HSE06 predicts that AuGaSnS4 [I-4] has a calculated E_g of 1.88 eV.
DD-RSH-CAM predicts that wurtzite zinc telluride [P63mc] (under biaxial strain of +3% in the (11-20) plane) has a calculated E_g of 2.05 eV. When ZnTe (P63mc) is measured, the band gap is 2.3 eV (nanostructure, micro-photoluminescence of single nanowires at room temperature).
HSE06+D3(BJ) gives germanium dioxide [P-3m1] a calculated E_g of 5.36 eV. Experiment gives GeO2 (rutile, P42/mnm) a band gap of 4.68 eV (10 K, optical absorption).
HSE12s predicts that ZrRh2Au [P4/mmm] (with the lattice vectors of ZrRh2Cu) has a calculated E_g of 0.00 eV.